Calculated properties

PET-OMat-S (machine-learned potential) gives trigonal BaP2Zn2 in No. 164 (remark: without LO-TO splitting) a highest-frequency Γ mode without LO–TO splitting of 284 cm-1.
PBE+D3(BJ) predicts that tetragonal CaCl2Cs2H2 in No. 123 has a ΔE_f of -1.36 eV/atom.
MACE-MPA-0+D3(BJ) (machine-learned potential) predicts that cubic FRb in No. 225 has a bulk modulus B_0 of 26 GPa. Experimentally, it has a bulk modulus of 26.2 GPa (NaCl structure, 298 K, adiabatic).
HSE06@PBE predicts that monoclinic Ge6Si5Sn in No. 6 (-1.6% uniaxial strain along [100]) has a calculated smallest direct gap of 0.767 eV.
DFT (PBE) gives Hg6S5Se in P3m1 a density of 7.211 g/cm³, a ⟨d_NN⟩ of 2.608 Å, a lattice parameter a of 4.276 Å, a unit-cell edge length c of 20.98 Å and an average distance from the Hg site to its 4 nearest neighbors of 2.621 Å.
DFT (PBEsol) gives orthorhombic K2S in No. 62 a hole effective mass m_h* harmonically averaged over directions of 1.886 m_e.
DFT (r2SCAN) predicts that monoclinic CoFePd2 in No. 10 has a magnetization M of 1.39 μB/atom.
HSE06@PBE predicts that perovskite KO3Ta has a calculated smallest direct gap of 4.510 eV. Experimentally, KO3Ta (Pm-3m) has a smallest direct gap of 4.15 eV (295 K, spectroscopic ellipsometry).
DFT-LDA gives 2H-Te2W a lowest optical-branch frequency at the BZ center (negative for an imaginary mode) of 26.41 cm-1.
rVV10 gives PbGeO2 in P4/nmm a hole effective mass m_h* harmonically averaged over directions of 1.159 m_e, a Voigt–Reuss–Hill shear modulus of 14.23 GPa, an aggregate Young's modulus Y (VRH) of 38.06 GPa, an elastic stiffness coefficient c11 of 80.21 GPa and an elastic stiffness coefficient c12 of 79.88 GPa.
DFT (PBEsol) gives MgZnSSe in P3m1 (+2.4% biaxial strain in the (0001) plane, other dimensions held) a calculated smallest direct gap of 1.755 eV.
B3PW91 gives tetragonal ordered In0.5Al0.5P in No. 115 (+1% biaxial strain in the (001) plane) a calculated band gap of 2.75 eV. Experimentally, In0.5Al0.5P (alloy, F-43m) has a smallest direct gap of 2.69 eV (film, 5 K).
DFT (r2SCAN) gives cubic LaZn in No. 221 (remark: without LO-TO splitting) a highest-frequency Γ mode without LO–TO splitting of 116 cm-1.
DFT (PBE) gives argutite (GeO2) (+2% uniaxial strain along [001], other dimensions held) (remark: without LO-TO splitting) a highest-frequency Γ mode without LO–TO splitting of 764 cm-1. Experimentally, unstrained GeO2 (rutile, P42/mnm) has a highest zone-centre phonon of 870 cm⁻¹ (single crystal, nonpolarized backscattering Raman).
DFT (PBE) predicts that L12 Cu3Pt has a lattice parameter a of 3.723 Å, a density of 12.41 g/cm³ and a ⟨d_NN⟩ of 2.632 Å. In experiments on it, a = 3.68 Å (cP4).
DFT (PBEsol) predicts that L10 GaMn in No. 123 has a ΔE_f of -0.15 eV/atom.
DFT (r2SCAN) gives trigonal HfN3NbTi in No. 156 (on the lattice of TiTaNbN3) a ⟨d_NN⟩ of 2.154 Å and an average distance from the Hf site to its 6 nearest neighbors of 2.191 Å.
rSCAN predicts that monoclinic As3Nb2 in No. 12 (remark: doubtful: the average over energy may be far from the value at the Fermi level itself, and can even change the other way) has an electronic DOS in a window of about ±0.2 eV centered on the Fermi energy of 0.467 states/eV per atom.
DFT (PBEsol) gives rhombohedral AgLiO6Ta2 in No. 146 an average volume per atom of 11.4 Å3/atom.
DFT-LDA predicts that Ni3GeSi2 in Pm (remark: doubtful: it includes the strain energy of another functional's geometry) has a ΔE_f of -0.44 eV/atom.
DFT (PBEsol) gives orthorhombic PdSi2Ti in No. 31 (+2% uniaxial strain along [100]) an electronic DOS in a window of about ±0.2 eV centered on the Fermi energy of 0.448 states/eV per atom.
DFT (PBEsol) predicts that hexagonal NZr in No. 194 (-3% biaxial strain in the (0001) plane) has a lowest optical-branch frequency at the BZ center (negative for an imaginary mode) of 193.7 cm-1.
DFT (PBEsol) predicts that tetragonal Al3CoIrNi in No. 99 has a basal-plane ρλ of 11.94 10⁻¹⁶ Ω m² and a c-axis resistivity–mean free path product of 14.55 10⁻¹⁶ Ω m².
GW (G₀W₀@PBE) gives MoSSe in P-6m2 (+1% uniaxial strain along [0001]) a calculated band gap of 1.14 eV. Measurements on MoSSe (Janus 1H monolayer, P3m1) find an optical gap of 1.75 eV (monolayer, 77 K, photoluminescence).
DFT (PBE) predicts that Ba2SbTaO6 in P4/mmm has an electronic DOS in a window of about ±0.2 eV centered on the Fermi energy of 0.109 states/eV per atom.
r²SCAN+D4 predicts that trigonal ordered AlSe0.75S0.25 in No. 156 has a hole effective mass m_h* harmonically averaged over directions of 0.490 m_e.
DFT (PBE) gives trigonal Co8MoTaTi2 in No. 156 a ΔE_f of -0.20 eV/atom.
DFT (PBE) predicts that hexagonal CInScTi in No. 187 (+5.4% shear strain between [0001] and [11-20]) has an electronic DOS in a window of about ±0.2 eV centered on the Fermi energy of 0.603 states/eV per atom, a strain energy per atom of 7.877 meV/atom and a shear stress τ of 2.568 GPa.
MACE-MPA-0+D3(BJ) (machine-learned potential) predicts that rhombohedral AlInO3 in No. 155 has a lowest optical-branch frequency at the BZ center (negative for an imaginary mode) of 150.8 cm-1.
DFT (PBE) gives trigonal Ga2NP in No. 156 (P3m1 order with 38% unlike pairs) a ΔE_f of -0.19 eV/atom.
BKS (force field) predicts that fluorite-type O2Si has a total-energy difference E − E_P41212 of 749.7 meV/atom.
DFT (r2SCAN) predicts that rhombohedral BaF6Sn in No. 148 (+1.5% biaxial strain in the (0001) plane) has a mean biaxial stress (tension positive) of 1.424 GPa.